First-principles data

HSE06 run on PtAu2Zn3 [P4/mmm] finished: enthalpy of formation = -0.39 eV per atom
HSE06 run on Ca2Cu [I4/mmm] (remark: doubtful: it includes the strain energy of another functional's geometry) finished: enthalpy of formation = 0.00 eV per atom
PBEsol run on Sr2NF [R-3m], on the lattice of Ba2NF finished: theoretical bandgap = 1.07 eV
GFN1-xTB (tight binding) run on Ga2AlP3 [I-4m2], +0.75% biaxial strain in the (001) plane finished: cell volume per atom = 22.3 Å^3/atom
BEEF-vdW run on InB3N3As [P3m1] finished: cell volume per atom = 12.7 Å^3/atom
r²SCAN run on Hg3Zn3SeS3Te2 [Cm] finished: calculated density = 6.495 g cm⁻³, mean NN distance = 2.470 Å, lattice constant a = 15.46 Å, b-axis length = 4.204 Å, unit-cell parameter c = 10.04 Å, angle between the a and c axes of the conventional cell = 105.7 °
r2SCAN+SOC run on In2Te [R-3m], at 8 GPa finished: theoretical bandgap = 0.00 eV
MS1 run on Y2SbO2 [I4/mmm] finished: theoretical bandgap = 0.00 eV
SevenNet-l3i5 (machine-learned potential) run on ZnHfO3 [R3c] (remark: without LO-TO splitting) finished: ω_max(Γ) = 727 cm-1
HSE06 run on MnCuSe2 [P-4m2] (remark: doubtful: it includes the strain energy of another functional's geometry) finished: enthalpy of formation = -0.49 eV per atom
SG4 run on Cu2ZnAsS4 [I-42m] finished: enthalpy of formation = -0.24 eV per atom
r²SCAN run on CsAgSiF6 [P312] finished: calculated density = 3.710 g cm⁻³, mean NN distance = 1.927 Å, lattice constant a = 5.806 Å, unit-cell parameter c = 5.871 Å, mean bond length between the Cs site and its 6 nearest neighbours = 3.000 Å
PBEsol run on Ba2Ag2AsBi [P-6m2] finished: electronic density of states near the Fermi level (within about 0.2 eV) = 0.078 states/eV per atom, GH = 26.68 GPa, aggregate Young's modulus Y (VRH) = 66.82 GPa, single-crystal elastic constant C11 = 101.7 GPa, single-crystal elastic constant C12 = 41.87 GPa, single-crystal elastic constant C13 = 23.53 GPa
LDA (VWN) run on Heusler VNi2Sn finished: electronic density of states near the Fermi level (within about 0.2 eV) = 1.221 states/eV per atom, average band velocity magnitude at EF = 1.933 10⁵ m/s, spin polarisation near the Fermi level = 45.75 %, largest single-site spin moment (m_max) = 0.507 μ_B
HSE06 run on Mo2Si3C5 [R3m], -1% biaxial strain in the (0001) plane finished: cell volume per atom = 11.0 Å^3/atom
MACE-MPA-0 (machine-learned potential) run on Si7C [Pm] finished: cell volume per atom = 17.7 Å^3/atom
r²SCAN run on CsKBe2Br6 [Cm], +0.75% biaxial strain in the (100) plane (remark: without LO-TO splitting) finished: ω_max(Γ) = 539 cm-1
MACE-MPA-0 (machine-learned potential) run on NbWV4 [F-43m] finished: cell volume per atom = 14.8 Å^3/atom
optB88-vdW run on NiRh2Zn3 [P4/mmm], on the lattice of NiAu2Zn3 finished: electronic density of states near the Fermi level (within about 0.2 eV) = 0.604 states/eV per atom
PET-OMAD-S (machine-learned potential) run on Mg5Ti3 [I4/mmm] finished: single-crystal elastic constant C44 = 54.11 GPa, Poisson's ratio (Hill) = 0.329
PBEsol run on GeP2 [Pa-3], at 8 GPa finished: electronic density of states near the Fermi level (within about 0.4 eV) = 0.206 states/eV per atom
WC run on W2SiGe3 [C2] finished: electronic density of states near the Fermi level (within about 0.2 eV) = 0.420 states/eV per atom
HSE06 run on NbCo2Cu [P4/mmm] (remark: doubtful: a missing or small moment may come from starting with too little spin, or none) finished: B0 = 229 GPa
B1WC run on Fr2MoAgI6 [Fm-3m] finished: largest single-site spin moment (m_max) = 2.508 μ_B
r2SCANh run on CdHg4STe4 [Imm2] finished: cell volume per atom = 33.0 Å^3/atom
DD-RSH-CAM run on SrCaAg4S4 [C2/m] finished: theoretical bandgap = 2.23 eV
PBEsol run on Ge2SnTeS3 [Cm] finished: cell volume per atom = 23.8 Å^3/atom
HSE06 run on Sr2O5I [C2] finished: enthalpy of formation = -1.62 eV per atom
PET-MAD-S 1.6+D3(BJ) (machine-learned potential) run on two-layer pseudowollastonite (CaSiO3) [C2/c], +2.4% uniaxial strain along [001] finished: cell volume per atom = 13.1 Å^3/atom [measured: unstrained CaSiO3 (C2/c): volume = 13.27 Å³/atom (diffraction)]
PBEsol run on ZrNbC [R3m] finished: electronic density of states near the Fermi level (within about 0.2 eV) = 0.670 states/eV per atom, average band velocity magnitude at EF = 3.810 10⁵ m/s, GH = 43.00 GPa, aggregate Young's modulus Y (VRH) = 119.0 GPa, single-crystal elastic constant C11 = 303.3 GPa, single-crystal elastic constant C12 = 115.7 GPa
r²SCAN run on hexagonal Pd2Ge [P-62m], -1% biaxial strain in the (0001) plane finished: (0001) out-of-plane strain = 1.654 %
GW (G0W0 from r2SCAN) run on NaLi5Br2I4 [Cmmm] finished: theoretical bandgap = 6.34 eV